DFT results

strontium aluminum zirconium oxide SrAl₂ZrO₆ (I-42m, tetragonal)
functional: rigid-ion Morse (force field)
volume per atom: 10.3 Å³/atom

calcium strontium titanium oxide CaSrTi₂O₆ (P4/mmm, tetragonal)
functional: r2SCAN
formation energy per atom: -3.46 eV atom⁻¹

bcc Co
functional: LAK
density of states N(E) averaged over approximately EF ± 0.2 eV: 0.809 states/eV per atom
average electron speed at the Fermi level: 5.580 10⁵ m/s
spin polarization P close to the Fermi level: -69.87 %
highest spin magnetic moment among all atomic sites: 1.981 Bohr magnetons
observed: Co (Im-3m): ordered moment 1.7 μB (film, for Co)

hafnium titanium silicide HfTiSi₂ (P2₁/m, monoclinic), [100] axis strained uniaxially by -1.6%
functional: PBE
volume per atom: 16.0 Å³/atom

Mo-In compound MoIn₄ (Immm, orthorhombic)
functional: RPBE
magnetic moment: 0.27 Bohr magnetons per atom

sodium iron tin oxide NaFeSn₂O₆ (C2/c, monoclinic), ferromagnetic
functional: r2SCAN
magnetic moment: 0.50 Bohr magnetons per atom

CsRbPdHgI6 (P42/mmc)
functional: PBE
calculated band-gap energy: 0.96 eV

lead zirconium titanium oxide Pb₂ZrTiO₆ (I4/m, tetragonal)
functional: MACE-MPA-0 (machine-learned potential)
lowest Γ-point phonon frequency excluding acoustic modes (imaginary reported as negative): -93.74 cm-1